1. orthorhombic SnHfO₄ [Pmmm]: r2SCAN+rVV10 volume 12.3 Å³/atom
2. Lu6Ge4O17 [P2/c]: r2SCAN volume 13.6 Å³/atom; vs experimental value: volume 13.47 Å³/atom (diffraction)
3. orthorhombic InOF [Fddd]: r2SCAN+rVV10 volume 12.5 Å³/atom; vs experimental value: volume 12.48 Å³/atom (diffraction)
4. Ba2ZnWO6 [Fm-3m]: r2SCAN volume 13.4 Å³/atom; vs experimental value: volume 13.37 Å³/atom (diffraction)
5. cubic FeNiSr₂O₆ [Fm3̄m]: r2SCAN+U volume 11.2 Å³/atom
6. monoclinic InAuCl₆ [C2]: r2SCAN+rVV10 volume 26.1 Å³/atom
7. tetragonal Zr₂SrTeS₃ [I4/mmm]: r2SCAN+rVV10 volume 24.7 Å³/atom
8. orthorhombic HoSe₃ [Cmcm]: vdW-DF-cx volume 22.4 Å³/atom